First-principles data

At the DFT (PBEsol) level, CsGaCl3 (#221) shows a softest optical mode frequency at q = 0 (negative if unstable) of 60.57 cm⁻¹.
According to hybrid DFT (HSE06), In5AlN4Sb2 (#156) has a near-Fermi-level density of states (DOS, window half-width ≈ 0.4 eV) of 0.207 states/eV per atom.
According to GFN1-xTB (tight binding), NbTiSe4 (#65) (remark: without LO-TO splitting) has a highest optical phonon frequency at Γ of 273 cm⁻¹.
At the PBEsol+DMFT level, MnNi5In4 (#123) shows a maximum long-time d-shell magnetic moment in the paramagnetic phase of 3.525 Bohr magnetons and a maximum short-time (τ = 0) d-shell moment of 3.676 Bohr magnetons.
At the MACE-MPA-0 (machine-learned potential) level, defect chalcopyrite mercury gallium telluride shows an average volume per atom of 33.8 Å3/atom.
At the hybrid DFT (HSE06) level, CaSbAsO6 (#149) shows a calculated bandgap energy of 5.04 eV.
According to SCAN+rVV10, Pd3Sn (#194) has an average volume per atom of 15.8 Å3/atom. Experiment gives Pd3Sn (Pm-3m) a volume of 15.61 Å³/atom (diffraction).
According to hybrid DFT (HSE06), Ca5TaSb3O15 (P3m1) has a calculated Eg (direct) of 3.198 eV.